When monoclinic Br4 O2 Pu1 Rb2 [C2/m] is calculated with DFT (PBEsol), the density ρ is 4.655 g/cm³, the avg. NN distance rNN is 2.518 angstrom, the a-axis lattice constant is 11.97 angstrom, the cell parameter along the b axis is 7.664 angstrom, the unit-cell edge length c is 6.046 angstrom and the cell angle beta (conventional cell) is 99.52 degrees.

We ran DFT (PBEsol) on orthorhombic ordered Li2BaAs1.5P0.5 [Amm2] and found that its density ρ is 4.396 g/cm³, its avg. NN distance rNN is 2.705 angstrom, its a-axis lattice constant is 6.348 angstrom, its cell parameter along the b axis is 6.344 angstrom, its unit-cell edge length c is 10.47 angstrom and its average distance from As to its 5 nearest neighbors is 2.617 angstrom.

When rhombohedral ordered CdAl0.25Ga0.75BiTe [R3m] is calculated with r2SCAN meta-GGA, the density ρ is 6.282 g/cm³, the avg. NN distance rNN is 2.740 angstrom, the a-axis lattice constant is 9.080 angstrom, the unit-cell edge length c is 22.57 angstrom, the average distance from Ga to its 4 nearest neighbors is 2.742 angstrom and the average distance from Al to its 4 nearest neighbors is 2.739 angstrom.

We ran r2SCAN meta-GGA on tetragonal Ag1 Te2 Y1 [P-42_1m] and found that its density ρ is 6.269 g/cm³, its avg. NN distance rNN is 2.930 angstrom, its a-axis lattice constant is 7.160 angstrom, its unit-cell edge length c is 4.671 angstrom and its average distance from Te to its 5 nearest neighbors is 3.006 angstrom. Experimentally, it has a density of 6.45 g/cm³ (tetragonal, AgGdTe2 type, X-ray) and a = 7.126 Å.

When Mg2Cd5HgS8 [Fmm2] is calculated with HSE06 hybrid DFT, the density ρ is 4.462 g/cm³, the avg. NN distance rNN is 2.514 angstrom, the a-axis lattice constant is 8.266 angstrom, the cell parameter along the b axis is 8.266 angstrom, the unit-cell edge length c is 23.26 angstrom and the average distance from Cd to its 4 nearest neighbors is 2.548 angstrom.

When rhombohedral ordered Mg0.5Zn1.5VO4 [R-3m] is calculated with r2SCAN meta-GGA, the density ρ is 5.085 g/cm³, the avg. NN distance rNN is 1.893 angstrom, the a-axis lattice constant is 5.909 angstrom, the unit-cell edge length c is 14.59 angstrom, the average distance from Mg to its 6 nearest neighbors is 2.080 angstrom and the average distance from Zn to its 6 nearest neighbors is 2.099 angstrom.

We ran DFT (PBEsol) on monoclinic As2 Bi3 La6 Sb1 [C2] and found that its density ρ is 7.349 g/cm³, its avg. NN distance rNN is 3.140 angstrom, its a-axis lattice constant is 7.825 angstrom, its cell parameter along the b axis is 13.60 angstrom, its unit-cell edge length c is 7.824 angstrom and its cell angle beta (conventional cell) is 110.0 degrees.

We ran r2SCAN meta-GGA on monoclinic Al5 As1 N1 P1 Sb2 [Cm] and found that its density ρ is 3.859 g/cm³, its avg. NN distance rNN is 2.273 angstrom, its a-axis lattice constant is 20.76 angstrom, its cell parameter along the b axis is 3.925 angstrom, its unit-cell edge length c is 5.452 angstrom and its cell angle beta (conventional cell) is 105.1 degrees.

When orthorhombic ordered Hf0.5Ti2.5Co2Li3 [Amm2] is calculated with r2SCAN meta-GGA, the density ρ is 4.832 g/cm³, the avg. NN distance rNN is 2.493 angstrom, the a-axis lattice constant is 5.801 angstrom, the cell parameter along the b axis is 11.97 angstrom, the unit-cell edge length c is 6.882 angstrom and the average distance from Hf to its 12 nearest neighbors is 2.815 angstrom.

When tetragonal Mn1 Rh2 Si1 [I4/mmm] is calculated with DFT (PBEsol), the density ρ is 9.304 g/cm³, the avg. NN distance rNN is 2.563 angstrom and the average distance from Rh to its 8 nearest neighbors is 2.563 angstrom.

We ran HSE06 hybrid DFT on tetragonal Ag1 Li2 P1 Se4 [I-42m] and found that its density ρ is 4.169 g/cm³, its avg. NN distance rNN is 2.351 angstrom, its a-axis lattice constant is 5.898 angstrom, its average distance from Li to its 4 nearest neighbors is 2.515 angstrom and its average distance from Ag to its 4 nearest neighbors is 2.726 angstrom.

When monoclinic ordered PbSn3Se3.5S0.5 [Cm] is calculated with r2SCAN+rVV10, the density ρ is 6.591 g/cm³, the avg. NN distance rNN is 2.725 angstrom, the a-axis lattice constant is 12.69 angstrom, the cell parameter along the b axis is 8.464 angstrom, the unit-cell edge length c is 8.624 angstrom and the cell angle beta (conventional cell) is 111.4 degrees.

When orthorhombic Au4 Cr3 Pt1 [Cmmm] is calculated with r2SCAN meta-GGA (remark: not the ground state), the density ρ is 14.23 g/cm³, the avg. NN distance rNN is 2.758 angstrom, the a-axis lattice constant is 7.483 angstrom, the cell parameter along the b axis is 8.280 angstrom, the unit-cell edge length c is 4.290 angstrom and the average distance from Pt to its 12 nearest neighbors is 2.868 angstrom.

When monoclinic Co3 Ge4 Ir1 Ti4 [Pm] is calculated with r2SCAN meta-GGA, the density ρ is 8.412 g/cm³, the avg. NN distance rNN is 2.449 angstrom, the a-axis lattice constant is 6.229 angstrom, the cell parameter along the b axis is 3.805 angstrom, the unit-cell edge length c is 7.089 angstrom and the cell angle beta (conventional cell) is 90.29 degrees.

We ran r2SCAN meta-GGA on CuNi3Al6 [Amm2] and found that its density ρ is 5.243 g/cm³, its avg. NN distance rNN is 2.469 angstrom, its a-axis lattice constant is 4.221 angstrom, its cell parameter along the b axis is 4.224 angstrom, its unit-cell edge length c is 14.26 angstrom and its average distance from Ni to its 8 nearest neighbors is 2.508 angstrom.

We ran DFT (PBEsol) on Ti5SiO12 [P1] and found that its density ρ is 2.396 g/cm³, its avg. NN distance rNN is 1.757 angstrom, its a-axis lattice constant is 5.390 angstrom, its cell parameter along the b axis is 8.178 angstrom, its unit-cell edge length c is 8.192 angstrom and its average distance from Si to its 4 nearest neighbors is 1.632 angstrom.

We ran r2SCAN+rVV10 on Cu2AgSn3Sb3 [R3] and found that its density ρ is 7.524 g/cm³, its avg. NN distance rNN is 2.638 angstrom, its a-axis lattice constant is 7.183 angstrom, its unit-cell edge length c is 14.17 angstrom, its average distance from Cu to its 6 nearest neighbors is 2.634 angstrom and its average distance from Ag to its 6 nearest neighbors is 2.816 angstrom.

When cubic Al1 Cs2 H6 Li1 [Fm-3m] is calculated with DFT (PBEsol), the density ρ is 3.543 g/cm³, the avg. NN distance rNN is 2.090 angstrom, the a-axis lattice constant is 8.307 angstrom and the average distance from Cs to its 12 nearest neighbors is 2.949 angstrom.

When monoclinic Pb1 Se9 Sn3 Sr2 [C2] is calculated with DFT (PBEsol), the density ρ is 5.243 g/cm³, the avg. NN distance rNN is 2.798 angstrom, the a-axis lattice constant is 12.35 angstrom, the cell parameter along the b axis is 10.08 angstrom, the unit-cell edge length c is 7.792 angstrom and the cell angle beta (conventional cell) is 108.8 degrees.

When orthorhombic In2 Pd6 Sb1 Sn1 [Pmm2] is calculated with r2SCAN meta-GGA, the density ρ is 9.748 g/cm³, the avg. NN distance rNN is 2.677 angstrom, the a-axis lattice constant is 4.430 angstrom, the cell parameter along the b axis is 5.567 angstrom, the unit-cell edge length c is 7.658 angstrom and the average distance from Pd to its 11 nearest neighbors is 2.857 angstrom.

We ran DFT (PBEsol) on monoclinic Ga1 La1 Se4 Y4 [Cm] and found that its density ρ is 5.993 g/cm³, its avg. NN distance rNN is 2.855 angstrom, its a-axis lattice constant is 12.96 angstrom, its cell parameter along the b axis is 5.793 angstrom, its unit-cell edge length c is 9.159 angstrom and its cell angle beta (conventional cell) is 134.8 degrees.

We ran r2SCAN meta-GGA on tetragonal Cd5 Pd4 [I4/mmm] and found that its density ρ is 10.40 g/cm³, its avg. NN distance rNN is 2.848 angstrom, its a-axis lattice constant is 8.862 angstrom, its unit-cell edge length c is 4.017 angstrom and its average distance from Cd to its 12 nearest neighbors is 2.931 angstrom.

We ran r2SCAN+D3(BJ) on cubic Mg1 O1 [Fm-3m] and found that its density ρ is 3.679 g/cm³, its avg. NN distance rNN is 2.087 angstrom and its average distance from Mg to its 2 nearest neighbors is 2.087 angstrom. In the lab, Mg1 O1 (Fm-3m) shows a density of 3.58 g/cm³ (magnesia).

We ran r2SCAN meta-GGA on MgNiH3 [Pm-3m] and found that its density ρ is 3.944 g/cm³, its avg. NN distance rNN is 1.791 angstrom and its average distance from Mg to its 12 nearest neighbors is 2.340 angstrom.